First-principles data

LDA predicts that iron sulfide (FeS) (space group P4/nmm) (+0.8% biaxial strain in the (001) plane) (remark: doubtful: differences from other cells or methods may come from unequal k-meshes, smearings or other settings; without LO-TO splitting) has a highest zone-center phonon of 432 cm-1.
PBEsol gives rhombohedral BiFeO3 (space group R3c) (+1% uniaxial strain along [0001]) (remark: not the ground state) a density of states within about 0.2 eV of the Fermi level of 0.617 states/eV per atom, a spin polarisation near the Fermi level of -64.06 % and a largest spin moment on one atom of 2.822 μB. When BiFeO3 (R3c) is measured, the ordered moment is 3.9 μB (for Fe, give or take 0.2, including the spin that spreads onto neighbouring oxygen, at 5 K, by inelastic neutron scattering, on a single crystal).
PET-MAD-S 1.6 (machine-learned potential) predicts that strontium iodide (SrI2) (space group Pnma) (-1.5% uniaxial strain along [100]) has a volume of 43 Å³/atom. Experimentally, unstrained SrI2 (Pnma) has a volume of 42.38 Å³/atom (diffraction).
PET-MAD-S 1.6 (machine-learned potential) gives Pd2Cd (space group P63/mmc) a volume of 17 Å³/atom.
SevenNet-l3i5 (machine-learned potential) gives gold indium antimonide (AuIn2Sb2) (space group P-3m1) (at 1 GPa) a volume of 25 Å³/atom.
PET-OMat-S (machine-learned potential) gives cobalt nickel boride (CoNiB2) (space group P4/mmm) a bulk modulus of 288 GPa.
PBEsol predicts that 2H-GeSi (+2.4% biaxial strain in the (10-10) plane) has an energy relative to the unstrained cell of 13.93 meV/atom and a mean in-plane stress, positive in tension of 4.184 GPa.
PBEsol gives barium tin hafnium oxide (BaSnHf2O6) (space group P4/mmm) a calculated band gap of 3.1 eV.
RPBE gives a 2D form of GeSb2Te4 (+2% uniaxial strain along a shortest lattice vector, other dimensions held) an ionization potential of 4.7 eV.
r2SCAN gives cadmium zinc telluride (CdZnTe2) (space group P3m1) (+1% biaxial strain in the (0001) plane) a calculated band gap of 1.2 eV.
SevenNet-0 (machine-learned potential) predicts that hafnium niobium carbide (Hf4NbC5) (space group R-3m) has a lowest optical phonon at the zone centre (negative if imaginary) of 76.89 cm⁻¹.
PBEsol gives cesium telluride (Cs2Te) (space group Fdd2) a volume of 53 Å³/atom.